1. BaSrPb₂O₆ (P4mm): MACE-MPA-0 (machine-learned potential) (remark: without LO-TO splitting) top zone-centre optical mode 591 cm^-1
2. wurtzite SiGe: PET-OMAD-S (machine-learned potential) (remark: without LO-TO splitting) top zone-centre optical mode 400 cm^-1 [measured: Si0.5Ge0.5 (diamond-type random alloy, Fd-3m): highest zone-centre phonon 490 cm⁻¹ (film, 300 K, Raman scattering)]
3. ZnSe: MACE-MPA-0 (machine-learned potential) (remark: without LO-TO splitting) top zone-centre optical mode 191 cm^-1 [measured: highest zone-centre phonon 207 cm⁻¹ (zincblende, Raman scattering)]
4. TaSiC₂ (P3m1): PBEsol (remark: without LO-TO splitting) top zone-centre optical mode 783 cm^-1
5. beta-GaS (P63/mmc), +3% biaxial strain in the (0001) plane: LDA (remark: without LO-TO splitting) top zone-centre optical mode 349 cm^-1 [measured: unstrained GaS (layered hexagonal, P63/mmc): highest zone-centre phonon 359 cm⁻¹ (Raman spectroscopy)]
6. In₄AsN₃ (P4̄3m): GFN1-xTB (tight binding) (remark: without LO-TO splitting) top zone-centre optical mode 413 cm^-1
7. Mg2PCl (P3m1): PBE (remark: without LO-TO splitting) top zone-centre optical mode 339 cm^-1
8. rock-salt LiCl (Fm-3m), +4.5% biaxial strain in the (110) plane, other dimensions held: r2SCAN (remark: without LO-TO splitting) top zone-centre optical mode 151 cm^-1 [measured: LiCl (Fm-3m): highest zone-centre phonon 201 cm⁻¹ (film, far-infrared transmission)]